## tetragonal CuAlSe$_{2}$ (P4$_{2}$/m)
PET-OMAD-S (machine-learned potential) results
volume: 24.6 Å³ per atom
experiment: CuAlSe2 (I-42d): volume = 21.54 Å³/atom (diffraction)

## hexagonal SnBeSeTe (P6$_{3}$mc)
MACE-MPA-0 (machine-learned potential) results
remark: doubtful: it includes the strain energy of another functional's geometry
formation energy: -0.34 eV per atom